AuSnInSe3 (Cmcm), Bi substituting for Sn, 1 in 6 by HSE06 hybrid DFT → calculated widest DOS gap near the Fermi level E_F 0.578 eV, calculated gap between the highest occupied and lowest unoccupied levels 0.000 eV
Ti2ZrMoC4 (R3m), neutral Mo-on-Zr antisite, 32-atom cell, from the pure elements by HSE06 hybrid DFT (remark: doubtful: it includes the strain energy of another functional's geometry) → formation enthalpy 2.21 eV
In1 Mg1 Sc2(110) slab (Pmmm, No. 47), 7.7 Å thick film by r²SCAN+SOC → work function 3.98 eV
indium(III) telluride (P3̄m1, No. 164) by r²SCAN+D3(BJ) → volume 31.5 Å³/atom; vs expt.: In2Te3 (F-43m): volume 35.18 Å³/atom (diffraction)
Co1 Sn2 Zr6 (P6̄2m, No. 189) by HSE06 hybrid DFT → near-Fermi-level density of states (DOS, window half-width ≈ 0.4 eV) 0.754 states/eV per atom
Hf1 N6 Ta5 (P3̄m1, No. 164), neutral N interstitial (Nᵢ), 48-atom supercell by r2SCAN meta-GGA → maximum host-atom displacement Δr_max 0.648 Å
Ru4Ta3NbC6 (P1) by GGA-PBEsol → near-Fermi-level density of states (DOS, window half-width ≈ 0.4 eV) 0.393 states/eV per atom, enthalpy of mixing ΔH_mix from the C2/m end members Ru₂Ta₂C₃ and Ru₂Nb₂C₃ -0.615 meV/atom
BaI2O6 (C2/c), (010) surface, 7.9 Å film by GGA-PBEsol → surface formation energy 0.32 J m⁻²
Ag1 Ba1 Zn2(112̄0) slab (R3̄m, No. 166), 9.0 Å thick film by HSE06 hybrid DFT (remark: doubtful: it includes the strain energy of another functional's geometry) → surface formation energy 0.62 J m⁻²
ordered CsCuS₀.₅Se₀.₅(010) slab (Amm2, No. 38), 5.4 Å thick film by HSE06 hybrid DFT → calculated E_g (direct) 2.249 eV
Ag2 Se3 Sn1 (Fdd2, No. 43), Na replacing Ag (Na_Ag) (site 1 of 3), substituted fraction x = 1/8 by GGA-PBEsol → substitution energy E_sub -1.54 eV
Ag1 Ba1 Mg2 Zn1(100) slab (I4mm, No. 107), 4.6 Å thick film by HSE06 hybrid DFT → calculated bandgap 0.00 eV
Cl6 Cr1 Na1 Rb2 (Fm3̄m, No. 225), vanadium replacing Cr, substituted fraction x = 1/4 by B3LYP (remark: doubtful) → calculated widest DOS gap near the Fermi level E_F 2.937 eV
LaBiO3 (Pnma), (100) surface, 6.5 Å film by GGA-PBEsol → surface formation energy 0.70 J m⁻²
Ru1 V2, (0001)-cut slab, slab thickness ca. 13 Å, Miller indices {111} referred to the underlying cubic lattice by HSE06 hybrid DFT → work function 3.99 eV
ordered MnP₀.₅As₀.₅(010) slab (Pmn2₁, No. 31), 10.6 Å thick film by GGA-PBEsol → net magnetic moment μ 0.97 μ_B/atom